{"compound": "CdPbTe2", "space_group": "R3m, No. 160", "system": "2D form, 2 monolayers", "method": "HSE06@PBE", "theoretical band-gap energy [eV]": 1.18}
{"compound": "(1 0 0)-oriented Al2Cl3Ga2P3 surface", "space_group": "C2, No. 5", "system": "15.4 Å slab", "method": "DFT-PBEsol", "theoretical band-gap energy [eV]": 1.21}
{"compound": "LiMoNaO6Zr", "space_group": "R3, No. 146", "method": "DFT-PBEsol", "theoretical band-gap energy [eV]": 2.52}
{"compound": "Ge3Si", "space_group": "P3m1", "system": "(11-20) surface, 11.9 Å film, hydrogen-capped", "method": "DFT (LDA)", "theoretical band-gap energy [eV]": 0.92}
{"compound": "In3AlN4", "space_group": "P3m1", "method": "HSE06@PBE", "theoretical band-gap energy [eV]": 1.23}
{"compound": "Sc2TiSiO7", "space_group": "Cm", "system": "(010) surface, 13.0 Å film", "method": "DFT-HSE06", "theoretical band-gap energy [eV]": 5.58}
{"compound": "AlH3", "space_group": "Pnnm", "system": "(010) surface, 11.0 Å film", "method": "HSE03", "theoretical band-gap energy [eV]": 3.72, "experimental value": "bulk AlH3 (R-3c): optical gap 3.72 eV (powder, UV-vis diffuse reflectance absorption edge)"}
{"compound": "(1 0 0)-oriented InN2Y surface", "space_group": "P4/nmm, No. 129", "system": "6.9 Å slab", "method": "HSE06@PBE", "theoretical band-gap energy [eV]": 1.11}